Q: What does r2SCAN give for the W-Cu compound WCu<sub>5</sub> (P-62m)?
A: The density is 11.34 g/cm³, the mean distance to the nearest neighbour is 2.569 Å, the lattice constant a is 4.461 Å, the lattice constant c is 4.263 Å and the mean distance from the Cu site to its 12 nearest neighbours is 2.586 Å.

Q: What does r2SCAN give for LaMnGe (P4/nmm) (remark: doubtful: it relaxed to a cell whose proportions differ from the given one's by over 8%)?
A: The net magnetic moment is 1.28 μB per atom.

Task: estimate the N12 result for the Au-Ag-Sn compound AuAgSn (F-43m).
Answer: density of states within about 0.2 eV of the Fermi level 0.374 states/eV per atom and mean Fermi velocity 10.89 10⁵ m/s

Task: estimate the r2SCAN result for TaNiCo4 (F-43m).
Answer: lowest optical phonon at the zone centre (negative if imaginary) 94.30 cm⁻¹

Task: estimate the HSE06 result for the barium copper arsenide BaCuAs<sub>2</sub> (R-3m) (on the lattice of BaRhAs2).
Answer: theoretical band gap 0.00 eV

Task: estimate the PBEsol result for the mercury thallium lead bromide HgTl<sub>2</sub>PbBr<sub>4</sub> (C2/m) (-0.75% biaxial strain in the (010) plane).
Answer: lowest optical phonon at the zone centre (negative if imaginary) 14.23 cm⁻¹, mean electronic relative permittivity 6.444 and long-wavelength refractive index (mean over directions) 2.538

Task: estimate the mBEEF result for the Nb-Cd compound NbCd<sub>3</sub> (Pm-3m).
Answer: density of states within about 0.2 eV of the Fermi level 0.418 states/eV per atom and mean Fermi velocity 4.879 10⁵ m/s

Task: estimate the HSE06 result for AuAlS2 (P2/c).
Answer: theoretical smallest direct gap 2.204 eV

Task: estimate the optB88-vdW result for Li2PtH6 (Fm-3m) (+1.2% biaxial strain in the (001) plane).
Answer: energy relative to the unstrained cell 0.536 meV/atom and mean in-plane stress, positive in tension 0.839 GPa

Q: What does HSE12s give for the Pd-Sn compound Pd<sub>5</sub>Sn (C2/m) (+3% biaxial strain in the (010) plane, other dimensions held)?
A: The theoretical band gap is 0.00 eV.

Q: What does HSE06@PBE give for BAl<sub>3</sub>Sb<sub>4</sub> (P-4m2)?
A: The theoretical smallest direct gap is 0.801 eV.

Q: What does PET-MAD-S 1.6 (machine-learned potential) give for Ga5P2Sb3 (R3m)?
A: The shear modulus (Hill average) is 34.82 GPa, the Young's modulus (Hill average) is 86.92 GPa, the elastic constant C11 is 105.8 GPa, the elastic constant C12 is 33.05 GPa, the elastic constant C13 is 29.12 GPa and the elastic constant C33 is 124.6 GPa.

Q: What does r2SCAN give for Cs<sub>2</sub>KZrOH<sub>5</sub> (I4mm) (-1% uniaxial strain along [100])?
A: The lowest optical phonon at the zone centre (negative if imaginary) is 57.05 cm⁻¹, the mean electronic relative permittivity is 3.003 and the long-wavelength refractive index (mean over directions) is 1.733.

Task: estimate the r2SCAN result for Na<sub>2</sub>SiSeO<sub>6</sub> (R3) (+2.25% biaxial strain in the (11-20) plane).
Answer: energy relative to the unstrained cell 7.008 meV/atom and mean in-plane stress, positive in tension 4.550 GPa

Q: What does HSE06 give for CsSnFBr2 (P21/m) (remark: doubtful: two programs disagree under PBEsol)?
A: The lowest optical phonon at the zone centre (negative if imaginary) is -34.62 cm⁻¹.

Q: What does PBEsol give for the Ti-Ru-Al compound TiRuAl<sub>4</sub> (Cmmm)?
A: The bulk modulus is 109 GPa.

Q: What does PET-OMat-S (machine-learned potential) give for InAl2P3 (I-4m2) (+3% uniaxial strain along [001])?
A: The energy relative to the unstrained cell is 4.736 meV/atom and the uniaxial stress, positive in tension is 2.343 GPa.

Q: What does GAM give for In<sub>5</sub>AlP<sub>4</sub>Sb<sub>2</sub> (P3m1) (+0.75% uniaxial strain along [1-100])?
A: The volume is 29.0 Å³ per atom.

Q: What does HSE06 give for the Zn-Pt-In compound ZnPt<sub>2</sub>In (Pmm2) (+1% biaxial strain in the (010) plane)?
A: The lowest optical phonon at the zone centre (negative if imaginary) is 45.39 cm⁻¹.

Task: estimate the r2SCAN result for the Mg-Ti-Ir-Ga compound MgTiIrGa (F-43m).
Answer: theoretical band gap 1.25 eV

Task: estimate the vdW-DF3-opt1 result for the tungsten vanadium carbide WVC<sub>2</sub> (R-3m).
Answer: theoretical band gap 0.00 eV

Task: estimate the PBEsol result for the sodium indium selenide NaInSe<sub>2</sub> (P-3m1).
Answer: volume 23.9 Å³ per atom
When NaInSe2 (R-3m) is measured, the volume is 23.79 Å³/atom (diffraction).

Q: What does PBEsol give for the Fe-Rh-In compound FeRh<sub>2</sub>In (P4/mmm) (at 12 GPa)?
A: The density of states within about 0.2 eV of the Fermi level is 0.839 states/eV per atom, the mean Fermi velocity is 2.305 10⁵ m/s, the spin polarisation near the Fermi level is -73.63 % and the largest spin moment on one atom is 3.171 μB.

Task: estimate the MACE-MPA-0 (machine-learned potential) result for the Ta-Rh-Co compound TaRhCo (P6<sub>3</sub>/mmc) (+3% biaxial strain in the (0001) plane).
Answer: lowest optical phonon at the zone centre (negative if imaginary) 60.71 cm⁻¹